DFT results

Crystal & Space group & System & Theory & Remark & Atomic volume [Å³/atom] & lab value \\
\hline
Li2SbOF5 & No. 144 & - & DFT (PBE) & - & 11.5 & - \\
Al7Zn3Eu & No. 167 & - & PBE+U & - & 18.4 & - \\
GeSi13 & No. 8 & - & Tersoff (force field) & - & 20.2 & - \\
Pb2SbBr & No. 156 & - & DFT (PBE) & - & 39.5 & - \\
GaAl2Sc3N6 & No. 25 & - & r2SCAN meta-GGA & - & 10.1 & - \\
GeSi2 & Cm & - & DFT (PBEsol) & - & 21.0 & - \\
ScLiO2 & No. 141 & - & DFT (PBEsol) & - & 10.0 & - \\
TiO2 & P6222 & +1% biaxial strain in the (10-10) plane & GFN1-xTB (tight binding) & - & 17.2 & unstrained TiO2 (P42/mnm): volume = 10.40 Å³/atom (diffraction) \\
Al2GaN3 & No. 156 & - & r2SCAN meta-GGA & - & 10.7 & - \\
WSSe & No. 164 & +1.2% equibiaxial strain in (0001) & PET-OMat-S+D3(BJ) (machine-learned potential) & - & 19.1 & - \\
Ag6InSn & P4/mmm & +3% biaxial strain in the (001) plane & DFT (PBE) & - & 19.5 & - \\
CSi5 & No. 156 & - & GFN1-xTB (tight binding) & - & 18.3 & - \\
wurtzite ZnS & - & - & DFT (PBEsol) & - & 19.2 & volume = 19.81 Å³/atom (diffraction) \\
TiMgO3 & No. 167 & P = 12 GPa & rigid-ion Morse (force field) & - & 9.8 & TiMgO3 (R-3) at ambient pressure: volume = 10.25 Å³/atom (diffraction) \\
β′-AgCd & - & - & DFT (PBEsol) & - & 18.1 & volume = 18.46 Å³/atom (diffraction) \\
Au & No. 12 & - & PET-OMAD-S (machine-learned potential) & doubtful & 16.9 & Au (Fm-3m): volume = 16.96 Å³/atom (diffraction) \\
Pt & No. 225 & - & MEAM (force field) & - & 15.0 & volume = 15.08 Å³/atom (diffraction) \\
NbZrBaKO6 & No. 216 & - & DFT (PBEsol) & - & 13.7 & - \\
Pb5SSe2Te2 & No. 160 & +2.4% equibiaxial strain in (0001) & DFT (PBEsol) & - & 30.3 & - \\
Sn2NiCuAg4 & No. 6 & - & PET-OMat-S (machine-learned potential) & - & 17.5 & - \\
Nb3ZrSi4 & No. 6 & - & DFT (PBE) & - & 16.0 & - \\
C49 TiSi2 & No. 63 & +0.75% equibiaxial strain in (001) & PET-OMat-S (machine-learned potential) & - & 14.5 & unstrained TiSi2 (Fddd): volume = 14.14 Å³/atom (diffraction) \\
cubic CsSnBr3 & Pm-3m & at 0.5 GPa & DFT (PBE) & - & 40.0 & - \\
MoWN2 & No. 194 & under uniaxial strain of +2% in the [1-100] direction & DFT (PBEsol) & - & 10.0 & - \\
Cd4SeTe3 & No. 25 & - & r2SCAN meta-GGA & - & 33.6 & - \\
InBAsSb & R3m & at 1 GPa & DFT (PBEsol) & - & 20.4 & - \\
GaInN2 & No. 156 & - & SevenNet-l3i5+D3(BJ) (machine-learned potential) & - & 13.6 & - \\
VLaO3 & No. 62 & +1% equibiaxial strain in (001) & SevenNet-0 (machine-learned potential) & - & 12.8 & unstrained VLaO3 (Pnma): volume = 12.08 Å³/atom (diffraction) \\
SnPbSSe & No. 187 & P = 1 GPa & r²SCAN+rVV10 & - & 33.4 & - \\
NbLa3O7 & No. 63 & -2.4% equibiaxial strain in (001) & DFT (PBEsol) & - & 14.2 & unstrained NbLa3O7 (Cmcm): volume = 15.01 Å³/atom (diffraction) \\
AlNiCu2 & No. 225 & - & optB88-vdW & - & 12.1 & - \\
Fe7Co & P2/m & +0.8% biaxial strain in the (100) plane & MACE-MPA-0 (machine-learned potential) & - & 12.0 & - \\